| formula | symmetry | system | theory | remark | result | expt. |
|---|---|---|---|---|---|---|
| AlSn<sub>3</sub>Cu<sub>2</sub> | Fmm2 | -1.2% axial strain in the [010] direction | MACE-MPA-0 (machine-learned potential) | - | mean atomic volume 19.9 Å^3/atom | - |
| V<sub>2</sub>Te | I4/mmm | - | PBEsol+DMFT | - | calculated band gap 0.00 eV | - |
| CdZn4Se2Te3 | R3m | +2% uniaxial strain along [1-100], other dimensions held | r2SCAN+D4 | - | calculated band gap 0.65 eV | - |
| CuAl2-type Ta<sub>2</sub>Ni | - | (001)-plane biaxial strain: +1.5% | hybrid DFT (HSE06) | - | lowest optical phonon frequency at Γ (imaginary shown as negative) 56.12 1/cm | - |
| TiTaGaC | P-3m1 | (0001)-plane biaxial strain: -3% | hybrid DFT (HSE06) | without LO-TO splitting | top zone-centre optical mode 741 1/cm | - |
| Ba<sub>2</sub>Au<sub>2</sub>Sn | Immm | - | r2SCAN+SOC | - | DOS within ~0.2 eV of E<sub>F</sub> 0.281 states/eV per atom | - |
| zinc-blende HgSe | F-43m | - | AM05 | - | mean atomic volume 29.3 Å^3/atom | volume = 27.98 Å³/atom (diffraction) |
| Ni2In2Sb | P-3m1 | - | hybrid DFT (HSE06) | - | mean atomic volume 17.9 Å^3/atom | - |